Calculated properties

With DFT (PBEsol), we obtain for rhombohedral AuInO₂ (space group No. 166) a mean atomic volume of 14.7 Å³ per atom. With PBE+D3(BJ), we obtain for trigonal tungsten sulfoselenide (space group No. 164) a mean atomic volume of 18.6 Å³ per atom. Calculations on cotunnite-type zirconia (space group No. 62) with DFT (PBEsol) yield a mean atomic volume of 9.9 Å³ per atom. When ZrO2 (P21/c) is measured, the volume is 11.70 Å³/atom (diffraction). Calculations on monoclinic Sc₄InB₂N₇ (space group No. 8) with PET-OMAD-S (machine-learned potential) yield a mean atomic volume of 11.4 Å³ per atom. Calculations on Zr3Ru2WSi3 (space group Amm2) with MACE-MPA-0 (machine-learned potential) yield a mean atomic volume of 16.3 Å³ per atom. Calculations on rhombohedral AuAg (space group No. 166) with EAM (force field) yield a mean atomic volume of 16.8 Å³ per atom. With Stillinger-Weber (force field), we obtain for orthorhombic CdHg₂S₃ (space group No. 36) a mean atomic volume of 25.0 Å³ per atom. Calculations on monoclinic AlIn₂GaP₄ (space group No. 6) with r2SCAN meta-GGA yield a mean atomic volume of 22.9 Å³ per atom. Calculations on monoclinic Hf₂AsO₂Br (space group No. 4) with MACE-MPA-0+D3(BJ) (machine-learned potential) yield a mean atomic volume of 16.2 Å³ per atom. Calculations on chalcopyrite silver aluminum selenide with DFT-LDA yield a mean atomic volume of 23.5 Å³ per atom. Measurements on it find a volume of 23.83 Å³/atom (diffraction). Calculations on monoclinic Sn₃SSe₅ (space group No. 8) with PBE+D3(BJ) yield a mean atomic volume of 25.1 Å³ per atom. With DFT (PBEsol), we obtain for Pb2STe (space group Pmm2) a mean atomic volume of 30.4 Å³ per atom. Calculations on orthorhombic Ti₂N₂ClBr (space group No. 25) with PBE+D3(BJ) yield a mean atomic volume of 17.3 Å³ per atom. Calculations on epsilon-Ag₃Sn (space group No. 59) with SevenNet-l3i5 (machine-learned potential) yield a mean atomic volume of 19.5 Å³ per atom. Measurements on it find a volume of 18.49 Å³/atom (diffraction). Calculations on cubic NaCu₃TiSe₄ (space group No. 215) with MACE-MPA-0 (machine-learned potential) yield a mean atomic volume of 23.1 Å³ per atom. With rigid-ion Morse (force field), we obtain for triclinic SnSiGe₂O₈ (space group No. 2) a mean atomic volume of 9.7 Å³ per atom.